Q: What does DFT (r2SCAN) give for AlCo$_{6}$Ge (P4/mmm)?
A: The average volume per atom is 11.3 Å³/atom.

Task: estimate the hybrid DFT (HSE06) result for Zn2InPN4 (Pmn21).
Answer: average volume per atom 11.5 Å³/atom

Q: What does r2SCAN+rVV10 give for hafnium tungstate (C2/c)?
A: The average volume per atom is 12.6 Å³/atom.

Task: estimate the DFT (PBEsol) result for lutetium monoselenide (P-6m2).
Answer: average volume per atom 21.9 Å³/atom
Experiment gives LuSe (Fm-3m) a volume of 21.67 Å³/atom (diffraction).

Q: What does r2SCAN+rVV10 give for Au6Sn7Si3P12 (C2)?
A: The average volume per atom is 20.9 Å³/atom.

Q: What does DFT (r2SCAN) give for zero-dimensional perovskite SnCs$_{4}$Br$_{6}$?
A: The average volume per atom is 43.4 Å³/atom.

Task: estimate the r2SCANh result for Zn$_{4}$CdMg$_{3}$Si$_{6}$As$_{12}$S$_{2}$ (R3).
Answer: average volume per atom 22.3 Å³/atom

Q: What does r2SCAN+rVV10 give for SiSF$_{8}$ (R3)?
A: The average volume per atom is 14.2 Å³/atom.